In the lab, LaFeO3 (Pnma) shows a volume of 12.11 Å³/atom (diffraction). We ran optB86b-vdW on rhombohedral lanthanum orthoferrite (spins alternating (0001) planes) and found that its volume per atom is 12.0 Å^3/atom.
When tetragonal CsPbBr<sub>2</sub>I in P4/mmm (-0.8% biaxial strain in the (100) plane) is calculated with PET-OMat-S (machine-learned potential), the energy relative to the unstrained structure is 0.826 meV per atom and the average in-plane normal stress (+ tensile, − compressive) is -0.363 GPa.
We ran EAM (force field) on WPt3 in I4/mmm and found that its lowest ω<sub>opt</sub>(Γ) (< 0 if imaginary) is 84.94 cm-1.
We ran GGA-PBEsol on a sheet of GaSbSe2Te and found that its work function Φ is 5.30 eV.
When monoclinic Ta<sub>5</sub>Nb in P2/m (+2.4% uniaxial strain along [001]) is calculated with GGA-PBEsol, the volume per atom is 17.8 Å^3/atom.
We ran LDA on NaMnVF6 in P42nm and found that its density of states within about 0.4 eV of the Fermi energy is 0.458 states/eV per atom, its spin polarization near E<sub>F</sub> is 100 % and its highest spin moment of any atom is 4.097 μ_B.
Experiment gives MnAl2O4 (Fd-3m) an ordered moment of 3.91 μB (cubic, for Mn, 4.2 K). When galaxite (manganese aluminum oxide) is calculated with GGA-PBEsol, the highest spin moment of any atom is 3.803 μ_B.
When a two-dimensional crystal of SnGeBi<sub>4</sub>Te<sub>8</sub> (+2% uniaxial strain along a shortest lattice vector) is calculated with HSE, the calculated band gap is 0.94 eV.
We ran PBE+D3(BJ) on hexagonal WReS<sub>4</sub> in P-6m2 and found that its density of states within about 0.2 eV of the Fermi energy is 0.599 states/eV per atom.
When monoclinic ordered WSe<sub>1.5</sub>Te<sub>0.5</sub> in C2/m is calculated with optB88-vdW, the E<sub>form</sub> is -0.38 eV atom⁻¹.
When orthorhombic Sc<sub>2</sub>InAl<sub>2</sub>N<sub>5</sub> in Immm (at 6 GPa) is calculated with LDA, the calculated band gap is 1.26 eV.
We ran PET-MAD-S 1.6 (machine-learned potential) on InGa4P2Bi3 in R3m and found that its polycrystalline shear modulus in the Voigt-Reuss-Hill approximation is 28.11 GPa, its modulus of elasticity (Hill average) is 70.90 GPa, its elastic constant C<sub>11</sub> is 88.97 GPa, its elastic constant C<sub>12</sub> is 30.94 GPa, its elastic constant C<sub>13</sub> is 26.09 GPa and its elastic constant C<sub>33</sub> is 101.6 GPa.
When orthorhombic TiCoPtCu in Pmmm is calculated with GGA-PBEsol, the mean Fermi velocity ⟨v<sub>F</sub>⟩ is 3.511 10⁵ m/s.
We ran PET-OMat-S (machine-learned potential) on rhombohedral In<sub>3</sub>Al<sub>2</sub>As<sub>2</sub>Sb<sub>3</sub> in R3m (+2% biaxial strain in the (0001) plane, other dimensions held) and found that its energy relative to the unstrained structure is 7.854 meV per atom and its average in-plane normal stress (+ tensile, − compressive) is 1.944 GPa.
We ran PET-OMAD-S (machine-learned potential) on tetragonal ordered Ga<sub>0.5</sub>Al<sub>0.5</sub>Sb in P-4m2 (-3% biaxial strain in the (001) plane) and found that its energy relative to the unstrained structure is 12.78 meV per atom and its average in-plane normal stress (+ tensile, − compressive) is -2.392 GPa.
When In2TeS in Ima2 (+1% uniaxial strain along [100]) is calculated with MACE-MPA-0 (machine-learned potential) (remark: doubtful: it relaxed to a cell whose proportions differ from the given one's by over 8%), the volume per atom is 32.3 Å^3/atom.
We ran GGA-PBEsol on orthorhombic LiCo<sub>2</sub>O<sub>4</sub> in Imma (remark: not the ground state) and found that its density of states within about 0.4 eV of the Fermi energy is 0.673 states/eV per atom and its spin polarization near E<sub>F</sub> is 7.44 %.
We ran WC on monoclinic PtNi<sub>3</sub>GeSi<sub>3</sub> in Pm (+1.5% biaxial strain in the (010) plane) and found that its density of states within about 0.2 eV of the Fermi energy is 0.328 states/eV per atom.
We ran rev-vdW-DF2 on trigonal W<sub>2</sub>Mo<sub>2</sub>Se<sub>5</sub>Te<sub>3</sub> in P3m1 (-1% uniaxial strain along [11-20]) and found that its lattice parameter along the a axis is 3.384 Å, its unit-cell parameter c is 26.95 Å, its calculated density is 8.358 g/cm³, its mean NN distance is 2.591 Å, its d<sub>min</sub>(Te–first shell) is 2.712 Å and its longest Te bond length in the first coordination shell is 2.724 Å.
We ran MACE-MPA-0 (machine-learned potential) on MnFe2Co in R-3m and found that its lowest ω<sub>opt</sub>(Γ) (< 0 if imaginary) is 82.43 cm-1.
When rhombohedral ordered Zr<sub>0.75</sub>Hf<sub>0.25</sub>Se<sub>2</sub> in R-3m is calculated with GGA-PBE, the density of states within about 0.4 eV of the Fermi energy is 0.332 states/eV per atom.
When cubic NiCu in Pm-3m is calculated with WC (remark: doubtful), the density of states within about 0.2 eV of the Fermi energy is 1.214 states/eV per atom and the spin polarization near E<sub>F</sub> is -54.82 %.
When orthorhombic ordered Sn<sub>0.5</sub>Ge<sub>0.25</sub>Si<sub>0.25</sub> in Pmm2 (+0.5% uniaxial strain along [001]) is calculated with MACE-MPA-0 (machine-learned potential), the volume per atom is 28.0 Å^3/atom.
We ran GGA-PBEsol on monoclinic Cd<sub>4</sub>AsPCl<sub>2</sub> in Pm (Pm order with 46% unlike pairs) and found that its calculated band gap is 0.00 eV.